{"formula": "AlNb4C3 MAX phase", "case": "substitutional O impurity at the C site (site 1 of 2), 16.7% O doping", "xc": "r²SCAN+SOC", "density of states within about 0.4 eV of the Fermi energy [states/eV per atom]": 0.377}
{"formula": "Zr4SiC2", "sg": "No. 63", "case": "substitutional P impurity at the C site, on 1 of 8 sublattice sites", "xc": "r²SCAN+SOC", "density of states within about 0.4 eV of the Fermi energy [states/eV per atom]": 0.442}
{"formula": "AuBe12", "sg": "No. 139", "case": "neutral interstitial H atom, in the gold-rich limit, using a cell of 52 atoms", "xc": "r2SCAN", "formation energy E_f [eV]": 1.2}
{"formula": "wurtzite-derived MgGeN2", "xc": "GW (G₀W₀@r²SCAN)", "calculated largest energy gap near the Fermi level [eV]": 4.436, "calculated occupied-unoccupied gap [eV]": 4.436, "experiment": "MgGeN2 (Pna21): band gap = 4.28 eV (film, optical transmittance)"}
{"formula": "LuYN2", "sg": "No. 164", "xc": "SG4", "elastic stiffness coefficient c33 [GPa]": 356.9, "elastic stiffness coefficient c44 [GPa]": 141.8, "Poisson's ratio from the Hill-averaged bulk and shear moduli": 0.188}
{"formula": "InRhLa", "sg": "No. 189", "case": "(10-10) surface plane, 19.6 Å thick layer", "xc": "PBEsol", "density of states within about 0.2 eV of the Fermi energy [states/eV per atom]": 0.726}
{"formula": "NiCo3Yb2Si4", "sg": "No. 21", "xc": "HSE06", "remark": "doubtful: it includes the strain energy of another functional's geometry", "ΔE_f [eV/atom]": -0.5}
{"formula": "ordered HgSe0.5Te0.5", "sg": "No. 31", "xc": "LDA", "remark": "doubtful: it includes the strain energy of another functional's geometry", "ΔE_f [eV/atom]": -0.2}
{"formula": "Al6Ni2CoRu3", "sg": "No. 38", "case": "substitutional Ag impurity at the Ru site (next to 8 Al, 2 Co, 1 Ni and 3 Ru), on 1 of 6 sublattice sites", "xc": "r2SCAN", "a [Å]": 2.966, "unit cell dimension b [Å]": 5.959, "c lattice constant [Å]": 17.21, "average distance from the impurity site to the 14 nearest atoms [Å]": 2.767, "ΔV_atom/V_atom [%]": 1.390}
{"formula": "La3Y5S8", "sg": "R-3m", "xc": "BEEF-vdW", "density of states within about 0.4 eV of the Fermi energy [states/eV per atom]": 0.541}
{"formula": "AlGa4Co", "sg": "No. 140", "case": "substitutional Sn impurity at the Al site, on 1 of 4 sublattice sites", "xc": "HSE06", "density of states within about 0.4 eV of the Fermi energy [states/eV per atom]": 0.252}
{"formula": "YFeCrSi2", "sg": "I-4m2", "xc": "r2SCAN", "remark": "doubtful", "V/N [Å³ per atom]": 16}
{"formula": "Zn3Hg2Se4Te", "sg": "No. 160", "case": "(010) surface plane, 4.2 Å thick layer", "xc": "PBEsol", "calculated band-gap energy [eV]": 1.7}
{"formula": "B4P2AsSb", "sg": "No. 25", "xc": "B3LYP+SOC", "calculated largest energy gap near the Fermi level [eV]": 1.956, "calculated occupied-unoccupied gap [eV]": 1.956}
{"formula": "Co2NiGa", "sg": "P4/mmm", "xc": "PBEsol", "net magnetization [μB/atom]": 0.7}
{"formula": "NiV3", "sg": "No. 223", "case": "substitutional Pb impurity at the Ni site, on 1 of 8 sublattice sites", "xc": "HSE06", "density of states within about 0.4 eV of the Fermi energy [states/eV per atom]": 0.794}
{"formula": "Rh6Hf2C", "sg": "No. 225", "case": "(111) surface plane, 18.3 Å thick layer", "xc": "HSE06", "calculated band-gap energy [eV]": 0.0}
{"formula": "ordered BaS0.5Te0.5", "sg": "No. 59", "xc": "r2SCAN", "bulk elastic modulus [GPa]": 37}
{"formula": "Ba6GaSb2", "sg": "P31m", "case": "neutral H interstitial, 27-atom cell", "xc": "PBEsol", "density of states within about 0.4 eV of the Fermi energy [states/eV per atom]": 0.801}
{"formula": "UAl3", "sg": "Pm-3m", "case": "(111) surface, 4.9 Å film", "xc": "PBEsol+SOC", "remark": "not the ground state", "net magnetization [μB/atom]": 0.6}
{"formula": "KNaTeBr6", "sg": "P312", "xc": "HSE06", "remark": "doubtful", "directional harmonic mean hole mass ⟨1/m_h*⟩⁻¹ [m_0]": 3.188}
{"formula": "SnTe2", "sg": "No. 205", "case": "(110) surface plane, 10.6 Å thick layer", "xc": "vdW-DF3-opt2", "IP [eV]": 4.4}
{"formula": "RbICl", "sg": "P-1", "case": "Ba substituting for Rb, 1 in 10", "xc": "HSE06", "calculated largest energy gap near the Fermi level [eV]": 1.533, "calculated occupied-unoccupied gap [eV]": 1.533, "total magnetization of the cell [μ_B]": 1, "maximum atom-resolved spin moment [μ_B]": 0.420}
{"formula": "Zn2SnCdTe4", "sg": "No. 12", "case": "(100) surface plane, 20.5 Å thick layer", "xc": "PBEsol", "work function φ [eV]": 4.5}